DFT results

| crystal | space group | experiment | functional | remark | net spin moment [μB per atom] |
|---|---|---|---|---|---|
| perovskite KNiF₃ | Pm3̄m | - | rev-vdW-DF2 | in its own antiferromagnetic order | 0.00 |
| LaTi₂Al₂₀ | Fd3̄m | - | rev-vdW-DF2 | - | 0.00 |
| EuCdGeS₄ | Ama2 | - | LAK | - | 1.00 |
| CoBr2 | P-3m1 | - | r2SCAN meta-GGA | - | 1.00 |
| spinel CoCr₂O₄ | Fd3̄m | saturation moment per atom = 0.0257 μB (spinel, 4 K) | AM05 | - | 0.00 |
| LaIr3 | R-3m | - | AM05 | - | 0.00 |
| CsCl-type LuPd | Pm-3m | - | LAK | - | 0.00 |
| orthorhombic SmCrO₃ | - | - | HSE06 hybrid DFT | in its own antiferromagnetic order; 4f moments left out | 0.00 |
| CsGdZnTe₃ | Cmcm | - | DFT-LDA | in its own antiferromagnetic order | 0.00 |
| CeRu₂Si₂ | I4/mmm | - | vdW-DF-cx | - | 0.00 |
| LaNiO₂ | P4/mmm | - | HSE06 hybrid DFT | in its own antiferromagnetic order | 0.00 |
| La₃Ni | Pnma | - | AM05 | - | 0.00 |
| CaCu5-type LaNi₅ | - | - | RPBE | - | 0.25 |
| YCrO4 | I41/amd | - | vdW-DF-cx | - | 0.17 |
| Eu₃Sb₄S₉ | Pnma | - | PBE+D3 | - | 1.29 |
| CeCoIn₅ | P4/mmm | - | BLYP | in its own antiferromagnetic order | 0.00 |
| B20 MnSi | P2₁3 | saturation moment per atom = 0.2 μB (cubic B20, single crystal, SQUID magnetometry) | rVV10 | - | 0.48 |
| MnGeO3 | Pbca | - | r²SCAN+D3 | D3 may have made this false; in its own antiferromagnetic order | 0.00 |
| Tb₃Fe₅O₁₂ | Ia3̄d | saturation moment per atom = 0.91 μB (garnet, saturation moment at 0 K) | HSEsol | 4f moments left out | 0.25 |
| BaY₂CuO₅ | Pnma | - | r²SCAN+D4 | in its own antiferromagnetic order | 0.00 |
| wolframite-type MnWO₄ | - | - | r²SCAN+D4 | in its own antiferromagnetic order | 0.00 |
| Heusler Ru₂MnSi | - | - | rev-vdW-DF2 | in its own antiferromagnetic order | 0.00 |
| Ba₃NiSb₂O₉ | P6₃mc | - | DFT (PBEsol) | in its own antiferromagnetic order | 0.00 |
| Nd₃Te₄ | I4̄3d | - | DFT (PBE) | 4f moments left out | 0.00 |